Simulation summary

1. VTiO$_3$ [Pm$\bar{3}$m, #221], at 4 GPa: PBE+U magnetic moment per atom 0.60 Bohr magnetons per atom
2. lithium manganese dioxide [Fddd, #70]: LDA calculated E$_{gap}$ 0.48 eV
3. TiWVC2 [R3m]: PET-OMat-S (machine-learned potential) arithmetic mean of the Voigt and Reuss shear moduli 130.6 GPa, VRH Young's modulus 331.3 GPa, elastic stiffness c11 437.3 GPa, elastic stiffness c12 113.9 GPa, elastic stiffness c13 158.5 GPa, elastic stiffness c33 415.0 GPa
4. Ti$_3$Ta$_3$Al$_2$C$_4$ [P$\bar{3}$m1, #164], +1.2% biaxial strain in the (0001) plane: MACE-MPA-0 (machine-learned potential) atomic volume 13.1 Å^3/atom
5. InFe$_3$O$_6$ [R3, #146], +1.5% biaxial strain in the (0001) plane: PET-OMat-S (machine-learned potential) atomic volume 11.4 Å^3/atom
6. Te$_{11}$Se [C2, #5], -1% biaxial strain in the (001) plane: PBEsol (remark: doubtful) energy relative to the unstrained structure 1.049 meV per atom
7. zinc germanium dinitride [R3m, #160], -0.8% biaxial strain in the (0001) plane: LDA lattice constant a 3.132 Å, c-axis lattice parameter 15.67 Å, ρ 6.214 g cm⁻³, ⟨d$_{NN}$⟩ 1.854 Å, distance from germanium to the closest atom in its first coordination shell 1.767 Å, longest Ge–neighbour distance in the first coordination sphere 1.945 Å
8. hafnium germanate [P$\bar{4}$m2, #115]: PBE atomic volume 10.9 Å^3/atom [observed: HfGeO4 (I41/a): volume = 10.34 Å³/atom (diffraction)]
9. LaLi$_6$Sc [R$\bar{3}$m, #166]: PBE (remark: doubtful: it includes the strain energy of another functional's geometry) ΔH$_f$ 0.22 eV per atom
10. InAl3O6 [R3]: HSE06@PBE calculated E$_{gap}$ 5.19 eV
11. CuGe$_2$SnO$_5$ [P3m1, #156], +0.5% biaxial strain in the (0001) plane: rev-vdW-DF2 atomic volume 14.8 Å^3/atom
12. PdPt3SiGe3 [Pm], on the lattice of PdNi3SiGe3: r2SCAN density of states within about 0.2 eV of the Fermi energy 0.192 states/eV per atom